Q: What does r2SCAN+D4 give for antimony replacing tellurium (Sb_Te) in Hg₃Se₂Te in Cc (1 in 6) (remark: doubtful: it includes the strain energy of another functional's geometry)?
A: The ΔE_sub is 1.07 eV.

Q: What does DFT-HSE06 give for Br substituting for S (site 2 of 3) in Pb2SSe in Pm (1 in 6)?
A: The calculated width of the largest electronic gap close to E_F is 0.743 eV and the calculated HOMO-LUMO energy gap ΔE_HL is 0.000 eV.
Experiment gives undoped PbS0.5Se0.5 (alloy, Fm-3m) a band gap of 0.33 eV (300 K).

Task: estimate the rev-vdW-DF2 result for a two-dimensional (2D) nanosheet of SnWMoS₆ in Cm (1 layer) (remark: doubtful: it includes the strain energy of another functional's geometry).
Answer: E_form -0.54 eV/atom

Task: estimate the DFT-r2SCAN result for Ga₂Al₅N₇ in C2/m.
Answer: unit-cell parameter a 9.152 Å, lattice parameter b 4.090 Å and c lattice constant 6.476 Å

Task: estimate the SevenNet-l3i5 (machine-learned potential) result for silver replacing magnesium (Ag_Mg) in MgCu₂ in P6₃/mmc (1 in 12).
Answer: ΔE_sub 0.37 eV

Q: What does optB88-vdW give for WMoCr in P3m1?
A: The density of electronic states g(E) within roughly 0.4 eV on either side of the Fermi level is 0.619 states/eV per atom.

Task: estimate the DFT (LDA) result for beta-MoB₂.
Answer: density of electronic states g(E) within roughly 0.4 eV on either side of the Fermi level 0.298 states/eV per atom

Task: estimate the DFT-r2SCAN result for the (010) surface plane of Sc₅SeS₅ in P1̄ (10.9 Å film).
Answer: mean nearest-neighbor separation 2.511 Å, extent of the slab's atomic coordinates along the surface normal 9.563 Å and smallest interatomic separation 2.420 Å